First-principles data

At the r²SCAN level, AlCa5Pb4 [P4/mmm] (at 1 GPa) shows a DOS near EF (about ±0.2 eV) of 0.354 states/eV per atom.

According to r²SCAN-L, CoPtW2 [Pmmm] has a volume per atom of 14.5 Å^3/atom.

According to SG4, MgPd2Y3 [P4/mmm] (on the lattice of Y3Pd2Al) has a calculated energy band gap of 0.00 eV.

At the PET-MAD-S 1.6 (machine-learned potential) level, Al2As3In4Sb3 [P-4m2] shows a bulk elastic modulus of 52 GPa.

According to r²SCAN, rock-salt tin(II) telluride (-1.6% uniaxial strain along [001]) has a calculated density of 6.410 g cm⁻³, an average nearest-neighbor distance of 3.137 Å, a shortest bond length from Te to its first coordination sphere of 3.137 Å, a distance from Te to its farthest first-shell neighbor of 3.189 Å and an average transverse strain of 0.041 %. In experiments on unstrained SnTe (Fm-3m), the density is 6.445 g/cm³ (single crystal, 300 K).

At the HSE06 level, Li2SnF6 (lithium hexafluorostannate) [P321] shows a calculated energy band gap of 8.01 eV.

At the DD-RSH-CAM level, double perovskite calcium magnesium tungstate shows a threshold energy for strong absorption (10 per micrometer) of 6.173 eV, a spectral reflectance at 589 nm of 10.85 %, a 589 nm refractive index of 1.982, an extinction coefficient at 589 nm of 0.000, a 193 nm refractive index of 3.410 and an extinction coefficient at 193 nm of 0.777.

At the HISS level, UNCl [P4/nmm] (+3% uniaxial strain along [001], other dimensions held) shows a magnetic moment per atom of 0.67 Bohr magnetons per atom.

At the r²SCAN level, ordered RhPdSb0.5As0.5 [P4mm] (-2% uniaxial strain along [110]) shows a DOS near EF (about ±0.2 eV) of 0.146 states/eV per atom, an E_strain of 3.905 meV/atom and a uniaxial stress (tension positive) of -3.869 GPa.

At the PBEsol level, MgSc2Te4 [Ama2] shows a VRH shear modulus G of 4.66 GPa, a VRH-averaged elastic modulus E of 12.89 GPa, a Poisson's ratio (Hill) of 0.383, a polycrystalline longitudinal sound velocity of 2.419 km s⁻¹ and a vt (polycrystal) of 1.053 km s⁻¹.

At the PBEsol level, Rh (rhodium metal) [R-3m] (at 1.5 GPa) shows a volume per atom of 13.5 Å^3/atom. As measured, Rh (Fm-3m) at ambient pressure has a volume of 13.75 Å³/atom (diffraction).

At the PBE0-1/3 level, W2MoTe6 [P-6m2] shows a calculated direct gap Eg,dir of 2.408 eV.

At the PET-MAD-S 1.6 (machine-learned potential) level, Ge2NZr6 [P-31m] (+2% biaxial strain in the (11-20) plane) shows a volume per atom of 21.1 Å^3/atom.

According to AM05, Mo4TaZr [Cmmm] has a DOS near EF (about ±0.2 eV) of 0.533 states/eV per atom.

According to PBEsol, ordered Mg0.25Hg0.75Te0.25Se0.75 [Cm] has a calculated density of 6.915 g cm⁻³, an average nearest-neighbor distance of 2.650 Å, a cell parameter a of 16.18 Å, a cell length b of 4.392 Å, a unit-cell parameter c of 7.573 Å and a lattice angle β of the conventional cell of 117.9 degrees.

At the PBEsol level, Lu2N4TaZr [P2/m] shows a DOS near EF (about ±0.2 eV) of 0.283 states/eV per atom.

At the rVV10 level, C2F2O4Xe [C2/m] (at 1.5 GPa) (remark: without LO-TO splitting) shows a maximum zone-center phonon frequency (no LO-TO splitting) of 2283 cm⁻¹.

According to r²SCAN+D3(BJ), C7H10O5 [P1] (at 4 GPa) (remark: doubtful; without LO-TO splitting) has a maximum zone-center phonon frequency (no LO-TO splitting) of 3223 cm⁻¹.

At the PBEsol level, Al3As7Ga4 [R3] (at 6 GPa) shows an orientationally averaged effective hole mass (harmonic average) of 0.184 m0.

According to r²SCAN, P2S2Se [Immm] has a DOS near EF (about ±0.2 eV) of 0.265 states/eV per atom.

According to SCAN+rVV10, Co2Cu7 [P-31m] has a magnetic moment per atom of 0.37 Bohr magnetons per atom.

According to HSE06+BSE, cubic double perovskite strontium aluminum tantalate has a binding energy Eb of the lowest-energy direct exciton of 0.944 eV, a spectral reflectance at 589 nm of 11.85 % and a 589 nm refractive index of 2.050.

According to MS2, NiAs-type ScTe [P63/mmc] (+0.75% shear strain between [1-100] and [11-20]) has a DOS near EF (about ±0.2 eV) of 0.764 states/eV per atom.

According to LDA, Pt2S8VZr [P3m1] has a calculated energy band gap of 0.00 eV.

At the r²SCAN level, In5N3As2 [C2] shows an E_form of -0.09 eV per atom.

According to PBEsol, Y2MnRu2 [Immm] has a bulk elastic modulus of 111 GPa.

According to MEAM (force field), Cr6Fe7 [R-3m] has a volume per atom of 12.2 Å^3/atom.

According to SevenNet-0 (machine-learned potential), Fe5Ru4Si3 [Imm2] (remark: without LO-TO splitting) has a maximum zone-center phonon frequency (no LO-TO splitting) of 355 cm⁻¹.

At the HSE06 level, BaO5SrY2 [P-1] (P-1 order with 0% unlike pairs) shows a calculated energy band gap of 4.63 eV.

According to PBEsol, InNi6Zn [P-6m2] has a DOS near EF (about ±0.2 eV) of 1.147 states/eV per atom, a DOS spin polarization near EF of -52.61 % and a max. atomic spin moment ms of 0.301 μB.

According to r²SCAN+rVV10, AuCr3 [Pm-3n] (on the lattice of V3Au) has a DOS near EF (about ±0.2 eV) of 0.490 states/eV per atom and a max. atomic spin moment ms of 0.978 μB.

According to MACE-MPA-0 (machine-learned potential), Mg6SrZn4 [P-6m2] has a volume per atom of 21.6 Å^3/atom.